Computed values

Crystal, Space group, System, Method, Remark, Result, experiment
HInO2, Pmn21, -, PBE0@PBE, -, theoretical band gap 3.94 eV, "optical gap 3.7 eV (at an unstated temperature, by diffuse reflectance, on a powder)"
Lu2S3, R-3c, -, DFT (r2SCAN), -, volume 23.8 Å³/atom, -
W7Mo, P-4m2, +1% uniaxial strain along [110], DFT (r2SCAN), -, "energy relative to the unstrained cell 1.589 meV/atom; uniaxial stress, positive in tension 3.064 GPa", -
Au4Si3, R-3m, -, PBE+D3, doubtful: it relaxed to a cell whose proportions differ from the given one's by over 8%, density of states within about 0.2 eV of the Fermi level 0.396 states/eV per atom, -
PdFe, Pm-3m, -, DFT (r2SCAN), not the ground state, net moment 1.77 μB/atom, "Fe0.5Pd0.5 (alloy, Fm-3m): saturation moment per atom 1.586 μB"
tetragonal TlAsGe₂N₄, I-4, P = 4 GPa, DFT (PBEsol), -, lattice constant a 5.174 Å; lattice constant c 7.945 Å; density 7.503 g/cm³; mean distance to the nearest neighbour 1.984 Å, -
VSnS2Se2, P3m1, "+1.6% biaxial strain in the (0001) plane, other dimensions held", DFT (LDA), -, net moment 0.17 μB/atom, -
delafossite ScCuO2, R-3m, -1.2% uniaxial strain along [0001], DFT (PBE), doubtful, "uniaxial stress, positive in tension -3.467 GPa", -
orthorhombic Li₂GaAlO₄, C222₁, -, SevenNet-0+D3(BJ) (machine-learned potential), -, shear modulus (Hill average) 39.32 GPa; Young's modulus (Hill average) 103.2 GPa, -
trigonal Ni₃AgIn₆, P3m1, -, DFT (PBE), -, density of states within about 0.2 eV of the Fermi level 0.253 states/eV per atom, -
orthorhombic FeCoNi₂, Pmma, "+1.6% (001) biaxial strain, out-of-plane dimension fixed", DFT (PBEsol), -, theoretical band gap 0.00 eV, -
hexagonal Co₈SiGe₃, P-6m2, -, DFT (r2SCAN), -, net moment 0.66 μB/atom, -
LaSi2TaO8, I-4m2, -, DFT (PBEsol), doubtful, mean electron mass 2.13 m_e, -
monoclinic lutetium niobate (LuNbO₄), P2/c, -, DFT (PBEsol), -, density 7.870 g/cm³; mean distance to the nearest neighbour 1.960 Å; lattice constant a 5.044 Å; lattice constant b 5.337 Å; lattice constant c 5.229 Å; β of the conventional cell 95.77 °, -
HfZrSn₂Se₈, -, "sheet, uniaxially strained by -1.2% along a shortest lattice vector", PET-OMat-S (machine-learned potential), -, "energy relative to the unstrained cell 1.023 meV/atom; uniaxial stress, positive in tension -0.681 N/m", -
cubic NaScHfTiO₆, F-43m, -, DFT (r2SCAN), -, volume 12.1 Å³/atom, -
Sb₂SeTe₂, -, sheet, PBE+D3, doubtful, electron affinity 4.71 eV, -
PbZnTe2, R-3m, -, rSCAN, -, density of states within about 0.2 eV of the Fermi level 0.109 states/eV per atom, -
tetragonal ZrTi₃O₈, P-4m2, -, SevenNet-l3i5 (machine-learned potential), -, volume 12.5 Å³/atom, -
monoclinic Cr₃Se₄, -, -, DFT (PBE), -, volume 20.0 Å³/atom, -
monoclinic HfGe₂SiO₈, C2, -, DFT (PBE), -, volume 18.0 Å³/atom, -
YAl2N3, Cmc21, -, DFT (r2SCAN), -, theoretical smallest direct gap 2.946 eV, -
bcc strontium, -, -, DFT (LDA), -, volume 46.1 Å³/atom, Sr (Fm-3m): volume 56.32 Å³/atom (diffraction)
trigonal SnReS₂Se₂, P3m1, -, DFT (r2SCAN), -, density of states within about 0.2 eV of the Fermi level 0.384 states/eV per atom, -